crystal	space group	system	method	remark	result	experimental value
trigonal Ag$_{6}$F$_{3}$IMo$_{2}$O$_{7}$	P3m1, trigonal	-	DD-r2SCANH with spin-orbit coupling	-	calculated band gap 3.6 eV	-
tetragonal Cl$_{2}$CsLi	P4/nmm, tetragonal	-	r2SCAN meta-GGA	the crystal is unstable	oxidation limit against Li 3.91 V	-
tetragonal Mn$_{4}$Ru$_{2}$Te$_{2}$Tl	P4/nmm, tetragonal	-	r2SCAN meta-GGA	-	formation energy -0.3 eV per atom	-
tetragonal BaCoO$_{2}$	I$\bar{4}$2d, tetragonal	-	r2SCAN meta-GGA	-	formation energy -1.9 eV per atom	-
SrCoO2	P4/nmm	-	r2SCAN meta-GGA	-	volume 15 Å³ per atom	-
cubic ClMn	Pm$\bar{3}$m, cubic	-	r2SCANh	-	formation energy -0.4 eV per atom	-
tetragonal Co$_{4}$Fe$_{5}$Rh	P4/mmm, tetragonal	-	r2SCAN meta-GGA	-	net magnetic moment 2.4 μB per atom	-
tetragonal Ba$_{3}$F$_{2}$Fe$_{2}$O$_{5}$	I4/mmm, tetragonal	-	r2SCAN meta-GGA	-	formation energy -2.7 eV per atom	-
hexagonal AsOYZn	P6$_{3}$mc, hexagonal	-	r2SCAN meta-GGA	-	density 5.75 g/cm³; energy above competing phases 109 meV/atom; cohesive energy 4.74 eV/atom	-
trigonal Br$_{2}$Ca$_{2}$Co$_{15}$	P$\bar{3}$, trigonal	-	r2SCAN meta-GGA	-	density 6.02 g/cm³; energy above competing phases 88 meV/atom; cohesive energy 4.37 eV/atom; states at Fermi level 0.61 per eV per atom	-
tetragonal AlMn$_{2}$NaO$_{4}$	I$\bar{4}$2m, tetragonal	-	r2SCAN meta-GGA	-	formation energy -2.3 eV per atom	-
tetragonal BaFFeO$_{2}$	P4/mmm, tetragonal	-	r2SCAN meta-GGA	-	volume 13 Å³ per atom	-
hexagonal BrCTh$_{2}$	P6$_{3}$/mmc, hexagonal	-	r2SCAN meta-GGA	-	formation energy -1.0 eV per atom	-
KSrAs	P4/nmm	-	r2SCAN meta-GGA	-	net magnetic moment 0.0 μB per atom	-
CoBr2	P-3m1	-	r2SCAN meta-GGA	-	strain at the best simple match to hexagonal BN(0001) that keeps its symmetry 15.6 %	-
Fe3AlO6	R32	-	r2SCAN+U	-	density 4.95 g/cm³; energy above competing phases 26 meV/atom	-
cubic BeMn	Pm$\bar{3}$m, cubic	double counting: fixed, kelvin: 600	PBEsol+DMFT at 600 K with a fixed double counting	-	magnetic ions' share of the states at the poorer edge of the gap by DMFT, taken as 0 if there is no gap or a wide band sets it 0.0 %	-
Mn2AsP	P-6m2	-	r2SCAN meta-GGA	-	net magnetic moment 0.0 μB per atom	-
tetragonal AsRbSr	P4/nmm, tetragonal	-	r2SCAN meta-GGA	-	formation energy -1.0 eV per atom	-
tetragonal AlO$_{4}$P	I$\bar{4}$, tetragonal	-	r2SCAN meta-GGA	-	net magnetic moment 0.0 μB per atom	-
hexagonal BrCPr$_{2}$	P6$_{3}$/mmc, hexagonal	-	r2SCAN meta-GGA	4f moments left out	largest atomic moment 0.03 μB; magnetisation 0.02 T; size of the spin polarisation at Fermi level 10 %	ordered moment = 1.52 μB (powder, for Pr, 2 K, saturation magnetisation per Pr atom)
tetragonal Co$_{2}$CuO$_{4}$	I4$_{1}$/amd, tetragonal	-	r2SCAN meta-GGA	-	calculated least direct gap 0.34 eV	Co2CuO4 (spinel, Fd-3m): optical gap = 1.38 eV (powder, direct transition, 32 nm crystallites, diffuse reflectance)
tetragonal As$_{2}$EuFe$_{2}$	I4/mmm, tetragonal	-	r2SCAN meta-GGA	-	volume 19 Å³ per atom	volume = 18.50 Å³/atom (diffraction)
tetragonal Co$_{2}$Mg$_{2}$NiSe$_{5}$	P$\bar{4}$m2, tetragonal	-	r2SCAN meta-GGA	-	density 4.42 g/cm³; cohesive energy 3.70 eV/atom	-